DFT results

Formula; Space group; System; Method; Result; measured
aluminum titanate; Pnnm, no. 58; at p = 20 GPa; MACE-MPA-0 (machine-learned potential); average volume per atom 11 A^3/atom; -
2H-germanium; -; (11-20)-plane biaxial strain: +3%; HSE06; average volume per atom 24 A^3/atom; unstrained Ge (Fd-3m): volume 22.64 Å³/atom (298 K, diffraction)
Nb6Cr; C2/m, no. 12; (010)-plane biaxial strain: +1%; PBEsol; "average DOS within approximately ±0.2 eV of the Fermi level 1.272 states/eV per atom; strain energy 2.303 meV/atom; direction-averaged in-plane stress σip (positive for tension) 2.309 GPa"; -
TiNi3Ge2; P63/mmc, no. 194; uniaxial strain ∥ [0001]: -2.4%, transverse dimensions constant; TM; average DOS within approximately ±0.4 eV of the Fermi level 0.681 states/eV per atom; -
NiCu6Ge; P-6m2, no. 187; -; SevenNet-l3i5 (machine-learned potential); bulk modulus 163 GPa; -
ZnSiO3; Ibam; +2% uniaxial strain along [001], other dimensions held; r2SCAN+D3(BJ); static εr 5; -
Ta3FePd; Cmme, no. 67; -; r²SCAN; "average DOS within approximately ±0.4 eV of the Fermi level 0.810 states/eV per atom; degree of spin polarisation around EF -14.68 %; largest local magnetic moment (spin contribution) 2.555 μ_B"; -
InGa6N7; R3m, no. 160; -; r²SCAN; computed minimum direct energy gap 1.057 eV; -